Calculated properties

| Compound | Space group | System | Method | Remark | Result | measured |
|---|---|---|---|---|---|---|
| face-centered cubic Ru | - | (111) surface, 6.5 Å thin film | GGA-PBE | - | work function 5.12 eV | Ru (P63/mmc): work function = 4.6 eV (polycrystal) |
| MnZnS2 | P3m1, no. 156 | Fe_{Mn} defect, 1 of 9 replaced | LDA | not the ground state; doubtful: the moment doesn't fit the electron count, so bands are partly filled on this k-mesh | net spin moment of the cell 43.37 μB; largest spin moment on one atom 4.374 μB | - |
| AgCuAl2 | P2/m, no. 10 | - | GGA-PBE | - | density of states within about 0.4 eV of the Fermi level 0.350 states/eV per atom | - |
| WO2 | - | (110)-oriented film, thickness ≈ 10 Å, Se substituted for the outermost O | GGA-PBEsol | - | mean distance to the nearest neighbour 2.024 Å; height between the outermost atoms 11.58 Å; distance from a replaced site to the nearest atom of the rest of the film 2.613 Å | - |
| Zr2NiZnAl2 | C2/m, no. 12 | - | GGA-PBEsol | - | lattice constant a 9.912 Å; lattice constant b 3.801 Å; lattice constant c 5.251 Å; density 6.054 g/cm³; mean distance to the nearest neighbour 2.555 Å; β of the conventional cell 91.94 ° | - |
| Ta3In | Fm-3m, no. 225 | - | revPBE | doubtful: it includes the strain energy of another functional's geometry | energy of mixing from Ta and In in the Im-3m structure 244.7 meV/atom | - |
| Pd | - | (111) surface, 4.5 Å thin film | GGA-PBE | - | work function 5.13 eV | work function = 5.55 eV ((111) face) |
| ordered MgS0.5Se0.5 | R-3m, no. 166 | (11-20) surface, 7.5 Å thin film | GGA-PBEsol | - | ionization energy 5.14 eV | - |
| NaLaTi2O6 | I-42m, no. 121 | - | GGA-PBE | - | theoretical band gap 2.05 eV | - |
| CuZnO2 | P-4m2, no. 115 | Ga_{Zn} defect, 12.5% Ga doping, +1% biaxial strain in the (001) plane | LDA | - | density of states within about 0.4 eV of the Fermi level 0.563 states/eV per atom | - |
| ZnCdNi4O8 | I-4m2, no. 119 | - | MS2 | - | density of states within about 0.4 eV of the Fermi level 0.335 states/eV per atom; spin polarisation near the Fermi level 99.96 %; largest spin moment on one atom 0.954 μB | - |
| Hf3Se5S | P31m | - | revPBE | - | mean electron effective mass 0.44 m_e | - |